- NiAg (I4_1/amd): PET-OMat-S (machine-learned potential) formation energy from the elements 0.27 eV per atom
- TiSiC2 (P3m1), under uniaxial strain of +2.25% in the [11-20] direction: LDA strain energy 4.216 meV/atom, stress along the uniaxial loading direction (positive for tension) 5.197 GPa
- SiGe (P-6m2), (0001) in-plane biaxial strain of +1.2%: GGA-PBEsol calculated Eg^dir 0.291 eV
- AlB2N2P (P3m1): GGA-PBE volume per atom 9.7 Å3/atom
- 2H-copper gallium oxide: LDA volume per atom 10.7 Å3/atom [expt.: CuGaO2 (R-3m): volume = 11.32 Å³/atom (diffraction)]
- Li3Ga2 (R-3m): GGA-PBEsol volume per atom 14.6 Å3/atom [expt.: volume = 15.30 Å³/atom (diffraction)]
- AgAlS2 (silver aluminum sulfide) (P3m1), under uniaxial strain of +1.5% in the [0001] direction: PBEsol on HSE06 bands with spin–orbit coupling direction-averaged μe at room temperature 67.38 cm²/Vs, electron mobility parallel to the applied stress at room temperature 69.77 cm²/Vs, mean transverse electron mobility (⊥ to the loading axis, 300 K) 66.19 cm²/Vs
- ReC2 (P6_3/mmc): GGA-PBEsol lowest optical phonon frequency at Γ (imaginary shown as negative) -65.23 cm^-1
- CuAu-ordered GaAlN2 (P-4m2), +0.5% biaxial strain in the (001) plane: HSE06@PBE calculated Eg^dir 4.140 eV
- 2H-SiC (P63mc): PBEsol+D3(BJ) volume per atom 10.3 Å3/atom [expt.: volume = 10.34 Å³/atom (diffraction)]
- ScAgSe2 (P-3m1), (0001) in-plane biaxial strain of -0.75%: B3LYP calculated VBM–CBM gap 1.62 eV
- ZrCoAs (F-43m): GGA-PBEsol lowest optical phonon frequency at Γ (imaginary shown as negative) 222.8 cm^-1, average high-frequency dielectric constant 18.01, direction-averaged lattice contribution to the thermal conductivity at room temperature 22.31 W/(m K), κl,avg (300 K, no isotope scattering) 23.00 W/(m K), orientationally averaged refractive index in the long-wavelength limit 4.244, signed birefringence (nε − nω) 0.000
- ilmenite-type lithium niobate (R-3): GGA-PBEsol Voigt–Reuss–Hill shear modulus 39.93 GPa, VRH Young's modulus 104.2 GPa, single-crystal elastic constant C11 219.8 GPa, single-crystal elastic constant C12 108.1 GPa, single-crystal elastic constant C13 20.90 GPa, single-crystal elastic constant C33 125.4 GPa [expt.: LiNbO3 (R3c): shear modulus = 68 GPa, Young's modulus = 170 GPa]
- AlSb (F-43m), +1.5% uniaxial strain along [111]: PBE+D3(BJ) calculated Eg^dir 1.474 eV [expt.: unstrained AlSb (F-43m): smallest direct gap = 2.3 eV]
- CdSnF6 (R-3): GGA-PBEsol single-crystal elastic constant C33 47.53 GPa, single-crystal elastic constant C44 28.12 GPa, VRH Poisson's ratio 0.124, vL (polycrystal) 2.705 km s⁻¹, aggregate shear-wave velocity VS 1.773 km s⁻¹, elastic Debye temperature θD 232.6 K
- ZnTe (zinc telluride), (001) in-plane biaxial strain of -2.4%: HSE calculated VBM–CBM gap 2.28 eV [expt.: unstrained ZnTe (F-43m): band gap = 2.26 eV (bulk)]
- Na2CuO2 (I4/mmm): GGA-PBEsol DOS near EF (about ±0.2 eV) 0.507 states/eV per atom, spin polarisation of the electronic states near the Fermi level -95.68 %, highest spin moment of any atom 0.391 μ_B
- CdSnSe2 (P-4m2), in the CdZnSe2 lattice: revPBE calculated VBM–CBM gap 0.00 eV
- body-centered cubic potassium: PBE+D4 volume per atom 70.6 Å3/atom [expt.: volume = 71.77 Å³/atom (66 K, diffraction)]
- gamma-copper(I) bromide (F-43m), at p = 1 GPa: GGA-PBEsol Voigt–Reuss–Hill shear modulus 12.16 GPa, VRH Young's modulus 34.17 GPa, single-crystal elastic constant C11 68.96 GPa, single-crystal elastic constant C12 55.80 GPa, single-crystal elastic constant C44 18.31 GPa [expt.: CuBr (F-43m) at ambient pressure: C11 = 43.5 GPa, C12 = 34.9 GPa, C44 = 14.7 GPa]
- CaH2 (calcium hydride) (Fm-3m): LDA (remark: without LO-TO splitting) highest optical phonon frequency at Γ 961 cm^-1
- AlB2-type zirconium diboride: GGA-PBEsol unit-cell parameter a 3.156 Å, unit-cell edge length c 3.508 Å, D_calc 6.191 g cm⁻³, mean NN distance 2.058 Å, shortest B–neighbor distance in the first coordination shell 1.822 Å, d_max from B to its first coordination shell 1.822 Å [expt.: a = 3.167 Å (AlB2 type), density = 6.11 g/cm³ (theoretical (fully dense))]
- Ti3MoAl2N2 (P3m1): MACE-MPA-0 (machine-learned potential) Voigt–Reuss–Hill shear modulus 111.2 GPa, VRH Young's modulus 276.1 GPa, single-crystal elastic constant C11 305.2 GPa, single-crystal elastic constant C12 89.31 GPa, single-crystal elastic constant C13 120.0 GPa, single-crystal elastic constant C33 343.6 GPa
- Heusler ScCu2Ga: LDA single-crystal elastic constant C44 74.04 GPa, VRH Poisson's ratio 0.338, vL (polycrystal) 5.203 km s⁻¹, aggregate shear-wave velocity VS 2.573 km s⁻¹, elastic Debye temperature θD 359.2 K